| compound | space group | theory | volume [Å³/atom] | expt. |
|---|---|---|---|---|
| Co3P2 | P-4m2, #115 | r²SCAN | 11.2 | - |
| C8H18I4Si2 | P-1, #2 | r2SCAN+rVV10 | 13.5 | volume = 13.87 Å³/atom (293 K, diffraction) |
| Y2Au4In3 | P-3m1, #164 | r²SCAN | 21.7 | - |
| In2AlCrS6 | C2/c, #15 | r²SCAN | 20.9 | - |
| Ca10VO4(PO4)5F2 | Pm, #6 | r²SCAN | 12.6 | - |
| Hf2Ti4In2N | I4/mmm, #139 | r²SCAN | 17.4 | - |
| CaY3Co | Pm-3m, #221 | r²SCAN | 30.8 | - |
| CaZn2Ge2 | C2/m, #12 | r²SCAN | 19.1 | CaZn2Ge2 (I4/mmm): volume = 19.23 Å³/atom (diffraction) |
| RbPb2PuCl8 | Pmmm, #47 | r2SCAN+rVV10 | 28.5 | - |
| V2Ni8Ir | C2/m, #12 | r²SCAN | 11.2 | - |
| ThAm2O6 | P-3m1, #164 | r²SCAN | 13.6 | - |
| LaNi3Ge2 | P63/mmc, #194 | r²SCAN | 16.2 | - |
| Mg2Pd3Au2 | C2/m | r²SCAN | 16.1 | - |
| Ba2AgIn7 | P-4m2, #115 | r²SCAN | 29.3 | - |
| Cs3VO4 | Pnma, #62 | r²SCAN | 23.2 | - |
| YPt2Zn9 | I41/amd, #141 | r²SCAN | 15.6 | - |
| TiV3Te8 | R-3m, #166 | r2SCAN+rVV10 | 27.0 | - |
| Mg2RhIr5B2 | P4/mbm, #127 | r²SCAN | 13.2 | - |
| NiRuRh | C2/m | r²SCAN | 12.6 | - |
| ZrSn2F8 | C2/m, #12 | r2SCAN+rVV10 | 16.7 | - |
| Rb2BaMgBr6 | P21/c, #14 | r2SCAN+rVV10 | 35.3 | - |
| CsAgTe2 | C2/m, #12 | r2SCAN+rVV10 | 36.5 | - |
| ScHfB4 | P6/mmm | r²SCAN | 10.0 | - |
| Mg4HgI8 | C2/m, #12 | r2SCAN+rVV10 | 34.6 | - |
| Sr5In2As6 | Pbam, #55 | r2SCAN+rVV10 | 28.3 | - |
| Ca3NiZn | C2/m | r²SCAN | 26.5 | - |
| Y5Mg13Zn5 | Cmcm, #63 | r²SCAN | 22.5 | - |
| SrMgPt2Al | I-4m2, #119 | r²SCAN | 20.5 | - |
| Li3Tl3CdBr8 | R-3m, #166 | r2SCAN+rVV10 | 28.4 | - |
| BaInAs | P3m1, #156 | r2SCAN+rVV10 | 32.4 | - |
| K3Pu3SbSe8 | R-3m | r2SCAN+rVV10 | 31.1 | - |
| Ti5Nb5As6 | Amm2 | r²SCAN | 16.1 | - |